When niobium arsenide in #129 is calculated with AM05, the theoretical band gap is 0.00 eV. Experimentally, NbAs (I41md) has a band gap of 0 eV (metallic, no gap).